[GGA-PBE] Sn4Ni3 [C2/m]: elastic constant C33 = 162 GPa, elastic constant C44 = 60.2 GPa, elastic constant C66 = 45.1 GPa
[rVV10] rock-salt palladium monohydride: elastic constant C33 = 185 GPa, elastic constant C44 = 56.6 GPa, elastic constant C66 = 56.6 GPa
[B3LYP] hcp hafnium metal: elastic constant C33 = 197 GPa, elastic constant C44 = 68.0 GPa, elastic constant C66 = 66.3 GPa [experiment: C33 196.9 GPa (α, hcp, single crystal, 298 K, adiabatic), C44 55.7 GPa (single crystal, 300 K), C66 52 GPa (single crystal, 298 K)]
[vdW-DF3-opt2] B1 barium monoxide: elastic constant C33 = 136 GPa, elastic constant C44 = 34.1 GPa, elastic constant C66 = 34.1 GPa [experiment: C44 34 GPa (single crystal, single-crystal ultrasonics)]
[revPBE] HgTe [F-43m]: elastic constant C33 = 39.5 GPa, elastic constant C44 = 18.4 GPa, elastic constant C66 = 18.4 GPa [experiment: C44 20.4 GPa (single crystal, 290 K)]
[vdW-DF2] Y3Ga5O12 [Ia-3d]: elastic constant C33 = 234 GPa, elastic constant C44 = 80.9 GPa, elastic constant C66 = 80.9 GPa [experiment: C44 95.5 GPa (garnet, single crystal, 300 K)]
[HSE] samarium orthoaluminate [Pnma]: elastic constant C33 = 402 GPa, elastic constant C44 = 150 GPa, elastic constant C66 = 156 GPa
[optB86b-vdW] wurtzite GaN [P63mc]: elastic constant C33 = 367 GPa, elastic constant C44 = 89.3 GPa, elastic constant C66 = 106 GPa [experiment: C33 390 GPa (wurtzite, 298 K), C44 105 GPa (wurtzite, single crystal, bulk), C66 123 GPa]
[GGA-PBEsol] chalcopyrite CuInSe2 [I-42d]: elastic constant C33 = 81.7 GPa, elastic constant C44 = 32.4 GPa, elastic constant C66 = 32.1 GPa
[HSEsol] rock-salt niobium(IV) carbide: elastic constant C33 = 775 GPa, elastic constant C44 = 199 GPa, elastic constant C66 = 199 GPa [experiment: C44 150 GPa (rock salt, single crystal)]
[optB88-vdW] rock-salt europium monosulfide: elastic constant C33 = 150 GPa, elastic constant C44 = 28.4 GPa, elastic constant C66 = 28.4 GPa [experiment: C44 27.3 GPa (NaCl type, single crystal)]
[HSEsol] chalcopyrite-type zinc tin diphosphide: elastic constant C33 = 120 GPa, elastic constant C44 = 57.8 GPa, elastic constant C66 = 57.2 GPa
[DFT-LDA] zircon-type yttrium chromate(V): elastic constant C33 = 334 GPa, elastic constant C44 = 47.1 GPa, elastic constant C66 = 13.8 GPa
[revTPSS] Ti2CS MAX phase: elastic constant C33 = 370 GPa, elastic constant C44 = 175 GPa, elastic constant C66 = 124 GPa
[r²SCAN+D3] filled skutterudite Ru4PrP12: elastic constant C33 = 329 GPa, elastic constant C44 = 115 GPa, elastic constant C66 = 115 GPa
[HSE06+D3] Bi2MnTe4 [R-3m] (remark: D3 may have made this false): elastic constant C33 = 61.3 GPa, elastic constant C44 = 34.9 GPa, elastic constant C66 = 30.2 GPa
[HSE06+D3] ferrous orthosilicate olivine (remark: D3 may have made this false): elastic constant C33 = 281 GPa, elastic constant C44 = 48.9 GPa, elastic constant C66 = 33.1 GPa
[PBE0] potassium lead chloride [P21/c] (remark: it relaxed far from the starting structure): elastic constant C33 = 36.9 GPa, elastic constant C44 = 11.1 GPa, elastic constant C66 = 12.5 GPa
[B3LYP] half-Heusler HfNiSn [F-43m]: elastic constant C33 = 235 GPa, elastic constant C44 = 75.7 GPa, elastic constant C66 = 75.7 GPa
[DFT-LDA] rock-salt CaO [Fm-3m]: elastic constant C33 = 261 GPa, elastic constant C44 = 80.0 GPa, elastic constant C66 = 80.0 GPa [experiment: C44 81 GPa (single crystal, single-crystal ultrasonics)]
[GGA-PBEsol] monoclinic zirconium oxide: elastic constant C33 = 246 GPa, elastic constant C44 = 85.8 GPa, elastic constant C66 = 130 GPa
[MS2] La3S4 [I-43d]: elastic constant C33 = 115 GPa, elastic constant C44 = 30.9 GPa, elastic constant C66 = 30.9 GPa
[HSE06+D3] PbCrO4 [P21/c] (remark: D3 may have made this false): elastic constant C33 = 72.3 GPa, elastic constant C44 = 26.6 GPa, elastic constant C66 = 17.7 GPa
[rVV10] rock-salt barium sulphide: elastic constant C33 = 103 GPa, elastic constant C44 = 18.0 GPa, elastic constant C66 = 18.0 GPa